## CuAu-ordered GaP$_{0.5}$As$_{0.5}$
DFT (LDA) results
theoretical band gap: 1.05 eV
experiment: GaP0.5As0.5 (alloy, F-43m): band gap 2.0 eV (300 K)

## trigonal ordered Cd$_{0.5}$Hg$_{0.5}$S in P3m1
GLLB-SC results
theoretical band gap: 1.05 eV

## trigonal InGa$_2$P$_3$ in P3m1
PW91 results
theoretical band gap: 0.73 eV

## cubic perovskite lanthanum aluminate
DFT-PBE results
formation energy: -3.31 eV per atom
experiment: LaAlO3 (perovskite, R-3c): formation enthalpy -1801.6 kJ/mol (298 K)

## trigonal ordered PbGe$_{0.5}$Sn$_{0.5}$ in P3m1
revPBE results
theoretical band gap: 0.00 eV

## monoclinic ordered Hf$_{0.5}$Ti$_{0.5}$N in C2/m
DFT-PBE results
mean distance from N to its 6 nearest neighbours: 2.208 Å

## magnesium chloride, atomically thin sheet, 2L, parallel, top-layer Cl over bottom-layer Mg
HSEsol results
ionization energy: 9.20 eV

## trigonal Ti$_4$AlInN$_2$ in P$\bar{3}$m1, periodic 2/2 multilayer
PET-MAD-S 1.6 (machine-learned potential) results
volume: 13.8 Å³ per atom

## platinum dioxide, atomically thin sheet, bilayer, 180° twist, O on top of O
HSE06@PBE results
theoretical band gap: 3.05 eV

## AlInGa2Sb4 in P222, m/n superlattice, m = 1, n = 1
DFT-r2SCAN results
mean distance from Al to its 6 nearest neighbours: 2.948 Å

## trigonal YLuO$_3$ in P3m1, periodic 1/1 multilayer
MACE-MPA-0 (machine-learned potential) results
formation energy: -3.70 eV per atom

## alpha-strontium
revPBE+D3(BJ) results
volume: 53.1 Å³ per atom
experiment: volume 56.32 Å³/atom (diffraction)

## orthorhombic ordered Ta$_{0.5}$Nb$_{0.5}$N in Imm2, periodic 3/3 multilayer
DFT (LDA) results
remark: doubtful: it includes the strain energy of another functional's geometry
formation energy: -1.75 eV per atom

## α-cobalt in P6$_3$/mmc
DFT-PBEsol results
volume: 10.3 Å³ per atom
experiment: volume 11.08 Å³/atom (diffraction)

## BaPbHfSnO6 in P4/mmm, 2 + 2 superlattice
SevenNet-0 (machine-learned potential) results
volume: 14.5 Å³ per atom

## GeSc$_2$Se$_2$Te$_2$, atomically thin sheet, bilayer, 180° twist, Se on top of Se
rev-vdW-DF2 results
remark: doubtful
electron affinity: 5.36 eV

## zinc-blende GaSb in F-43m
B3PW91 results
theoretical band gap: 1.05 eV
experiment: band gap 0.72 eV (sphalerite)

## Ta6SnSb in F4132, 2 + 2 superlattice
DFT (LDA) results
density: 15.47 g/cm³
mean distance to the nearest neighbour: 2.688 Å
lattice constant a: 10.44 Å
mean distance from Sn to its 12 nearest neighbours: 2.920 Å
mean distance from Sb to its 12 nearest neighbours: 2.917 Å

## tetragonal Si$_3$GeSn$_2$ in I$\bar{4}$m2
PET-OMAD-S (machine-learned potential) results
formation energy: 0.12 eV per atom

## trigonal In$_3$GaTe$_2$S$_2$ in P3m1
optB86b-vdW results
theoretical band gap: 0.46 eV

## hexagonal lanthanum chloride
DFT-r2SCAN results
density: 3.792 g/cm³
mean distance to the nearest neighbour: 2.954 Å
lattice constant a: 7.531 Å
lattice constant c: 4.374 Å
mean distance from Cl to its 3 nearest neighbours: 2.959 Å
experiment: density 3.84 g/cm³ (298 K), a = 7.483, c = 4.364 Å (hexagonal)

## wurtzite gallium nitride in P6$_3$mc
GW (G0W0@PBE) results
theoretical band gap: 3.13 eV
experiment: band gap 3.4 eV (hexagonal)

## LaCoNiGe2 in P4/nmm, 1 + 1 superlattice
DFT-r2SCAN results
remark: doubtful
magnetic moment: 0.25 μB per atom

## tetragonal TiWAl$_2$Co$_2$ in P$\bar{4}$m2, periodic 2/2 multilayer
DFT-PBEsol results
density of states within about 0.4 eV of the Fermi level: 0.980 states/eV per atom
spin polarisation near the Fermi level: -1.36 %
largest spin moment on one atom: 0.117 μB